DFT results

Experiment gives TiGeSb (P4/nmm) a = 3.702, c = 8.214 Å (295 K, diffraction). When tetragonal TiGeSb (P4/nmm, tetragonal) is calculated with PBEsol, the unit cell dimension a is 3.674 angstrom, the length of lattice vector c is 8.138 angstrom, the crystal density is 7.326 g/cm^3, the mean nearest-neighbour distance is 2.717 angstrom and the minimum nearest-neighbour distance is 2.598 angstrom. Measurements on Si3N4 (P63/m) find a formation enthalpy of -828 kJ/mol (powder, 298.15 K, fluorine combustion calorimetry). When β-Si3N4 (P63/m, hexagonal) is calculated with RPBE (remark: doubtful: it includes the strain energy of another functional's geometry), the ΔHf is -1.0 eV/atom. We ran PBE on rhombohedral TiSn2Se6 (R-3, rhombohedral) and found that its electronic density of states near the Fermi level (within about 0.4 eV) is 0.461 states/eV per atom. We ran rigid-ion Morse (force field) on BaSrTiSnO6 (Pmm2) (remark: doubtful) and found that its elastic Debye temperature θD is 538.2 K. We ran HSE06 on neutral Mg on the Al site in trigonal MgAl2SiO6 (P-3m1, trigonal) (40-atom supercell) (remark: doubtful) and found that its total spin magnetic moment of the cell is 0.000 μB and its maximum local spin moment is 0.000 μB. We ran MACE-MPA-0 (machine-learned potential) on an Ir substitutional on Fe in löllingite (FeAs2) (on 1 of 8 sublattice sites) and found that its substitution energy is -0.4 eV. When monoclinic B12P6As3BiSb2 (Pm, monoclinic) is calculated with PBEsol (remark: doubtful), the mh* (harmonic average over directions) is 0.266 m₀. We ran PBEsol on monoclinic ordered Sn0.25Ge0.5Si0.25O2 (Pm, monoclinic) and found that its me* is 0.25 m₀. When a neutral Pt vacancy in half-Heusler TiPtGe (F-43m) (24-atom cell, from the pure elements) is calculated with LAK (remark: doubtful: it includes the strain energy of another functional's geometry), the E_form is 3.7 eV. When a two-dimensional (2D) nanosheet of ordered BiSbSe0.75S0.25Te2 is calculated with PBE (remark: doubtful), the ionization potential (IP) is 4.1 eV. When a S substitutional on P in trigonal MoP (P3m1, trigonal) (on 1 of 18 sublattice sites) is calculated with rSCAN, the electronic density of states near the Fermi level (within about 0.4 eV) is 0.350 states/eV per atom. When orthorhombic Sc3BiO4S2 (Amm2, orthorhombic) is calculated with PBEsol, the volume per atom is 15 Å³/atom.